Calculations on CuAu-ordered InGaSb2 (P-4m2) with B3LYP yield a computed bandgap energy of 0.00 eV. Experimentally, Ga0.5In0.5Sb (alloy, F-43m) has a band gap of 0.34 eV. With HSE03, we obtain for a two-dimensional (2D) nanosheet of GeBi2SeTe3 (bilayer, parallel stacking, Se over Te) (remark: doubtful: the step to a band edge, which was taken from another method's bands, may not hold here) a computed bandgap energy of 0.00 eV. With vdW-DF-cx, we obtain for a two-dimensional (2D) nanosheet of ordered In0.5Ga0.5Te a computed bandgap energy of 1.50 eV. Calculations on a two-dimensional (2D) nanosheet of BN (180°-twisted bilayer with N in the hollow position) with r2SCAN+rVV10 yield a computed bandgap energy of 4.79 eV. Calculations on a sheet of WSSe (two layers, parallel, Se over S) with DFT (r2SCAN) yield a computed bandgap energy of 1.26 eV. Calculations on a two-dimensional (2D) nanosheet of ordered In0.5Ga0.5S (parallel-stacked bilayer with S in the hollow position) with PBE+D3(BJ) yield a computed bandgap energy of 1.44 eV. With r2SCAN+D3(BJ), we obtain for triclinic HfSnCl8 (P-1) (2/2 superlattice) a computed bandgap energy of 3.01 eV. Calculations on a two-dimensional (2D) nanosheet of MoSTe with HSE06@PBE yield a computed bandgap energy of 1.65 eV. Calculations on 2H-WSe2 with PBE+D3(BJ) yield a computed bandgap energy of 0.86 eV. As measured, WSe2 (P63/mmc) has a band gap of 1.2 eV (indirect). With r2SCAN+D3(BJ)-ATM, we obtain for hexagonal LuSc (P-6m2) a computed bandgap energy of 0.00 eV. Calculations on tetragonal PbSnSSe (P4/mmm) with DFT (LDA) yield a computed bandgap energy of 0.00 eV. Calculations on a sheet of MoSeTe (two layers, parallel, Te over Se) with hybrid DFT (HSE06) yield a computed bandgap energy of 1.23 eV. With WC, we obtain for orthorhombic MoB4 (Immm) a computed bandgap energy of 0.00 eV. With HSEsol, we obtain for a two-dimensional (2D) nanosheet of ZrSSe (bilayer, parallel stacking, S over Zr) a computed bandgap energy of 1.03 eV. With SCAN, we obtain for chalcopyrite CdGeAs2 (I-42d) a computed bandgap energy of 0.00 eV. Experiment gives it a band gap of 0.55 eV (chalcopyrite). Calculations on a two-dimensional (2D) nanosheet of MgCl2 (bilayer, parallel stacking, Cl over Mg) with PBE+D4 yield a computed bandgap energy of 5.94 eV. Calculations on a two-dimensional (2D) nanosheet of InGaSeTe (2L, θ = 180°, Te atop Se) with optB88-vdW yield a computed bandgap energy of 1.05 eV. Calculations on trigonal Hg4Se2TeS (P3m1) (2/2 superlattice) with DFT (LDA) yield a computed bandgap energy of 0.00 eV. With HSE06@PBE, we obtain for tetragonal CsKSn2I6 (P4/mmm) (2/2 superlattice) a computed bandgap energy of 0.86 eV. Calculations on a two-dimensional (2D) nanosheet of WSeTe (parallel-stacked bilayer with Te in the hollow position) with hybrid DFT (HSE06) yield a computed bandgap energy of 1.34 eV. Calculations on hexagonal NiFe (P-6m2) with DFT (PBEsol) yield a computed bandgap energy of 0.00 eV. Calculations on tetragonal ThNBr (P4/nmm) with hybrid DFT (HSE06) yield a computed bandgap energy of 3.81 eV. With DFT (PBE), we obtain for orthorhombic Sc2TaNbRu2Fe2 (Pma2) (2/2 superlattice) a computed bandgap energy of 0.00 eV. With mBJ, we obtain for orthorhombic CdZnSeTe (Pmm2) a computed bandgap energy of 1.82 eV. Calculations on anatase TiO2 (I4_1/amd) with GW (G0W0 from PBE) yield a computed bandgap energy of 3.58 eV. When it is measured, the band gap is 3.14 eV (anatase, powder, single-beam photoacoustic spectroscopy). With GW (G0W0 from PBE), we obtain for tausonite (SrTiO3) a computed bandgap energy of 3.27 eV. Measurements on SrTiO3 (Pm-3m) find a band gap of 3.2 eV (298 K). With MS2, we obtain for a two-dimensional (2D) nanosheet of GaS a computed bandgap energy of 2.74 eV. With r2SCAN+D3(BJ), we obtain for a two-dimensional (2D) nanosheet of IrO2 a computed bandgap energy of 0.00 eV. Calculations on Pb2HfZrO6 (P4mm) (1 + 1 superlattice) with HSE06@PBE (remark: doubtful: the step to a band edge, which was taken from another method's bands, may not hold here) yield a computed bandgap energy of 3.41 eV. Calculations on a two-dimensional (2D) nanosheet of CoBr2 (bilayer, parallel stacking, Br above subsurface Br) with LDA (VWN) yield a computed bandgap energy of 0.00 eV. Calculations on monoclinic Al3Ga3P2As2Sb2 (Pm) (1/1 superlattice) with r2SCAN+D3(BJ) yield a computed bandgap energy of 0.36 eV. Calculations on hexagonal GaN with PBE0@PBE yield a computed bandgap energy of 3.86 eV. In the lab, GaN (P63mc) shows a band gap of 3.42 eV (wurtzite).